Hf6FeSb2 (P-62m): theory against experiment

Lattice constant a
- calculated, PBEsol: 7.671 Å
- measured: 7.672 Å (polycrystal, powder XRD)

Lattice constant c
- calculated, PBEsol: 3.521 Å
- measured: 3.614 Å (polycrystal, powder XRD)